[mBEEF] monoclinic benzene (C6H6), pressure: 1.5 GPa: electron effective mass = 1.37 electron masses
[DFT (LDA)] BI3 (space group P6_3/m), pressure: 2 GPa: electron effective mass = 0.83 electron masses
[DFT (LDA)] CaP4 (space group P2_1/c) (remark: doubtful: the gap is so narrow that the bands may be inverted): electron effective mass = 0.73 electron masses
[LMBJ] Al3As2P (space group I-4m2) (remark: doubtful): electron effective mass = 0.36 electron masses
[HSE06+D3(BJ)] C6H14P4O4Te2 (space group P-1), (001)-plane biaxial strain: -2.4%: electron effective mass = 0.74 electron masses
[DFT-PBEsol] MgCrGaO4 (space group Imma) (remark: not the ground state): electron effective mass = 0.54 electron masses
[vdW-DF-cx] HfS5SeSn2 (space group Cm): electron effective mass = 0.94 electron masses
[SCC-DFTB+LJ (tight binding)] C20H14S2 (space group P2_1/c), pressure: 3 GPa (remark: doubtful): electron effective mass = 5.45 electron masses
[DFT-PBEsol] SiO2 (space group P6322): electron effective mass = 0.57 electron masses; vs measured: SiO2 (amorphous): electron mass 0.5 m_e (film, tunnelling effective mass, thermally grown thin oxide, Fowler-Nordheim tunnelling)
[SCAN] Al3As3Ga3PSb2 (space group Cm), -3% [100] uniaxial strain: electron effective mass = 0.22 electron masses
[DFT (r2SCAN)] RbSc2TlSe4 (space group P-6m2): electron effective mass = 0.84 electron masses
[GAM] Ga2N3P3Sc4 (space group P3m1): electron effective mass = 0.34 electron masses
[hybrid DFT (HSE06)] CdTe (space group P4_2/mnm), [001], [110] shear strain component = +2.25%: electron effective mass = 0.11 electron masses; vs measured: unstrained CdTe (F-43m): electron mass 0.11 m_e (298 K)
[r2SCAN+D3(BJ)] C6H4Br2O2S (space group Pc): electron effective mass = 1.01 electron masses
[hybrid DFT (HSE06)] AgS2Sb (space group Pnma), (010)-plane biaxial strain: +0.5%: electron effective mass = 0.36 electron masses
[TASK] chalcopyrite As2GeMg, (100)-plane biaxial strain: +2.4%: electron effective mass = 0.17 electron masses
[DFT (LDA)] hexagonal O3W (space group P6/mmm), (11-20)-plane biaxial strain: +1%: electron effective mass = 0.22 electron masses; vs measured: unstrained O3W (P21/c): electron mass 0.9 m_e (298 K, approximate value)
[DFT (LDA)] gamma-nitrogen (N): electron effective mass = 1.33 electron masses
[rSCAN] YGaO3 (space group Pm-3m), on the lattice of LaGaO3: electron effective mass = 0.54 electron masses
[rVV10] C2H4S2 (space group Pna2_1), [010], [100] shear strain component = +0.75% (remark: doubtful: the cell may not be fully relaxed): electron effective mass = 2.26 electron masses
[r2SCAN+D3(BJ)-ATM] C4H10N2O4 (space group Pccn), +2% biaxial strain in the (010) plane: electron effective mass = 2.86 electron masses
[SOGGA11] anti-B-sesquioxide-type Mg3N2: electron effective mass = 0.21 electron masses
[DFT-PBEsol] BeO (space group P4_2/mnm), -2% [100] uniaxial strain: electron effective mass = 0.59 electron masses
[LAK] O8P2SrZr (space group P-3m1): electron effective mass = 0.87 electron masses
[DFT (r2SCAN)] AgCs2CuTe2 (space group P-6m2): electron effective mass = 0.12 electron masses
[DFT-PBEsol] GaN (space group R3m), using the AlN cell parameters: electron effective mass = 0.20 electron masses; vs measured: unstrained GaN (wurtzite, P63mc): electron mass 0.2 m_e
[vdW-DF-cx] BGeLiS4 (space group I-4): electron effective mass = 0.98 electron masses
[DFT-PBEsol] Se3SnZn (space group R-3) (remark: doubtful: the gap is so narrow that the bands may be inverted): electron effective mass = 0.06 electron masses
[mBJ+SOC] Na2SiMoN4 (space group I-4): electron effective mass = 1.52 electron masses
[DFT (r2SCAN)] In2AlN3 (space group P3m1): electron effective mass = 0.12 electron masses
[DFT (r2SCAN)] Ag2Bi2O4Se2Zr (space group I4/mmm), (001)-plane biaxial strain: +1.5%: electron effective mass = 0.23 electron masses
[DFT (r2SCAN)] Be3HgTe4 (space group P-43m): electron effective mass = 0.16 electron masses